Simulation summary

Compound  Symmetry  experiment  Method  Remark  ΔEf [eV/atom]
TaWNi  Ima2  -  HSE06  -  -0.02
In5AlP6  P-31m  -  vdW-DF3-opt2  -  0.01
MoZrS4  Pmmn  -  r2SCAN  doubtful: it includes the strain energy of another functional's geometry  -1.17
Al6GaN3As4  R3m  -  PBEsol  -  -0.36
ZnSc2Zr3  P4/mmm  -  r²SCAN+D3(BJ)-ATM  -  -0.07
Ag2Pb2SeTeF2  P4mm  -  AM05  -  -1.04
AgGaSnS4  I-4  -  vdW-DF-cx  doubtful: it includes the strain energy of another functional's geometry  -0.51
Nb3Ge5As  C2  -  MS1  -  -0.43
WTa5CN5  P3m1  -  PBEsol  -  -1.01
AgKSe  Cmcm  -  PET-OMat-S (machine-learned potential)  -  -0.69
LaHfPt2Ge2  P-3m1  -  HSE06  -  -1.17
SrAgZn  Imm2  -  AM05  doubtful: it includes the strain energy of another functional's geometry  -0.21
Y2H2ClI3  P3m1  -  rVV10  -  -1.59
TiRhP  F-43m  -  PET-OMat-S (machine-learned potential)  -  -0.96
TiHf2GeO8  C222  -  r2SCAN  -  -3.10
CsScCdBr6  P312  -  LAK  doubtful: it includes the strain energy of another functional's geometry  -1.85
HfZr2Pb3O9  P3m1  -  r2SCAN  -  -2.73
Pt5YTe  P4/mmm  -  HSE06  -  -0.77
InAl2Co4Ge  Pmmm  -  PET-OMat-S (machine-learned potential)  -  -0.25
Y3PSe2  P-3m1  -  PBEsol+SOC  doubtful: it includes the strain energy of another functional's geometry  -1.85
Y2TeSe3  P-4m2  -  r2SCAN  doubtful: it includes the strain energy of another functional's geometry  -1.67
WNi4  R-3m  -  r2SCAN  -  0.21
Sc2Sr3O6  I4/mmm  -  r2SCAN  -  -3.40
B11 AgTi  -  formation enthalpy -3.199 kJ/mol (powder, direct synthesis calorimetry)  vdW-DF  doubtful: it includes the strain energy of another functional's geometry  -0.03
HfScPdAu3  Imm2  -  PBEsol  -  -0.81
PtAgZn6  P-6m2  -  HSE06  -  -0.25
BaGe2Sn3  P6/mmm  -  r²SCAN+SOC  -  -0.08
Al4Ta2Zr  I4/mmm  -  SevenNet-0 (machine-learned potential)  -  -0.33
RuTaK2O6  Fm-3m  -  r2SCAN  not the ground state  -2.17
Ta4CP2N  P-3m1  -  HSE06  doubtful: it includes the strain energy of another functional's geometry  -0.85
Ni3O4  Cmmm  -  PBEsol  not the ground state; doubtful  -0.71
AlZn2La3Mg3  P-62m  -  r2SCAN  -  -0.29